* MoWFe6Si4 in I4/mmm, #139: rev-vdW-DF2 density of electronic states g(E) within roughly 0.4 eV on either side of the Fermi level 0.616 states/eV per atom, mixing enthalpy with respect to P4/mmm WFe3Si2 and P4/mmm MoFe3Si2 -0.152 meV atom⁻¹
* NaAgO2 in C2/c, #15: r²SCAN+D3(BJ) (remark: without LO-TO splitting) highest optical phonon frequency at Γ 590 1/cm
* TaMo3 in Immm, #71, +4.5% [010]/[001] shear strain: EAM (force field) strain energy 11.25 meV atom⁻¹, τ 4.897 GPa
* NiAgCu2 in P2/m, #10: r²SCAN E_f 0.18 eV per atom
* RhNiSi2 in P4mm, #99: AM05 E_f -0.71 eV per atom
* Ag2CuSnS4 in I-4, #82: HSE12s density of electronic states g(E) within roughly 0.2 eV on either side of the Fermi level 0.631 states/eV per atom
* Ta2Nb2VN5 in P-6m2, #187: SCAN (remark: doubtful: it includes the strain energy of another functional's geometry) E_f -1.31 eV per atom
* half-Heusler NbIrGe: optB88-vdW E_f -0.54 eV per atom
* HfTaC2 in R-3m, #166: HSE06 density of electronic states g(E) within roughly 0.2 eV on either side of the Fermi level 0.231 states/eV per atom, average band velocity magnitude at EF 8.940 10⁵ m/s
* BaMg2Sb2 in I4/mmm, #139, cell parameters taken from BaMg2Bi2: r²SCAN mean NN distance 3.097 Å, mean distance between the antimony site and the 4 closest atoms 2.905 Å
* argutite (germania), -1% uniaxial deformation along [110]: rigid-ion Morse (force field) volume per atom 9.3 Å³ per atom; vs observed: unstrained GeO2 (P42/mnm): volume 9.20 Å³/atom (diffraction)
* CaPtIn5 in P4/mmm, #123: optPBE-vdW density of electronic states g(E) within roughly 0.2 eV on either side of the Fermi level 0.376 states/eV per atom
* YSc2Al3N6 in P-3m1, #164: rMS-RPBEl E_f -1.27 eV per atom
* RbSr2Ca3 in P4/mmm, on the lattice of BaSr2Ca3: HSE06 density of electronic states g(E) within roughly 0.2 eV on either side of the Fermi level 0.920 states/eV per atom
* Ca6AlPbO2 in Fm-3m, #225: LAK (remark: doubtful: it includes the strain energy of another functional's geometry) mixing enthalpy with respect to Pm-3m Ca3AlO and Pm-3m Ca3PbO 8.428 meV atom⁻¹
* SrLaIr2P2 in P-3m1: PBEsol elastic modulus C33 130.0 GPa, elastic modulus C44 36.37 GPa, Voigt-Reuss-Hill Poisson ratio ν_VRH 0.348, speed of sound (longitudinal, polycrystalline) 4.301 km/s, polycrystalline transverse sound velocity 2.078 km/s, Debye temperature from elastic wave velocities 253.2 K